Ba2La2Cu2Se3S3 [Pm], (001) plane strained biaxially by +3% by DFT (r2SCAN) (remark: doubtful) → harmonic mean of the directional hole effective masses 2.423 m_0
Mn2V3AlS8 [R-3m] by HISS → largest on-site spin moment 4.479 Bohr magnetons
TiPt2S3Se3 [P3m1], (0001) plane strained biaxially by -0.8% by r2SCAN+D3(BJ) → average volume per atom 20.4 Å³/atom
Pd2Ga [C2/m] by PET-OMat-S (machine-learned potential) → average volume per atom 15.2 Å³/atom [expt.: Pd2Ga (Pnma): volume = 14.54 Å³/atom (diffraction)]
Ba2Si3O8 [P21], (001) plane strained biaxially by +1.5% by PBEsol+D3(BJ) → theoretical band gap 4.66 eV
MnCoLi2 [P4/mmm] by hybrid DFT (HSE06) → average DOS within approximately ±0.2 eV of the Fermi level 0.328 states/eV per atom, spin polarization around the Fermi energy -30.35 %, largest on-site spin moment 4.191 Bohr magnetons
Ag8CuBi3 [P3m1] by DFT (PBEsol) → average volume per atom 20.2 Å³/atom
Ta4TiPt3 [Cmmm] by GAM → average volume per atom 16.8 Å³/atom
Cs2Sr2STe2 [C2/m] by MACE-MPA-0+D3(BJ) (machine-learned potential) → incompressibility 18 GPa
TlInP2S6 [P21] by hybrid DFT (HSE06) → formation energy -0.41 eV per atom
CeGa [Pm-3m] by DFT (LDA) → average DOS within approximately ±0.2 eV of the Fermi level 3.888 states/eV per atom, average Fermi velocity 0.977 10⁵ m/s, spin polarization around the Fermi energy 65.66 %, largest on-site spin moment 0.515 Bohr magnetons
CdZnS2 [P3m1], (0001) plane strained biaxially by +2% by Stillinger-Weber (force field) → strain-induced change in total energy 8.381 meV atom⁻¹, avg. in-plane stress (+ = tension) 2.952 GPa
BaMnNiAs2 [I-4m2], moments aligned in the same direction by DFT (PBEsol) → average DOS within approximately ±0.4 eV of the Fermi level 0.743 states/eV per atom, spin polarization around the Fermi energy 20.47 %, largest on-site spin moment 2.738 Bohr magnetons
Sr3CaO4 [Cmmm] by MACE-MPA-0 (machine-learned potential) → modulus of rigidity (Hill average) 58.89 GPa, polycrystalline Young's modulus (Hill) 144.4 GPa, Poisson's ratio νH in the Hill approximation 0.226, longitudinal sound velocity vl (polycrystalline) 6.045 km/s, speed of sound (shear waves, polycrystal) 3.595 km/s, θD from the mean sound velocity 463.5 K
Sc3As2Se [P63/mmc] by PET-OMat-S (machine-learned potential) → formation energy -1.49 eV per atom
Pb2HfZrO6 [Fm-3m] by DFT (PBEsol) → conduction-band effective mass 0.26 m_0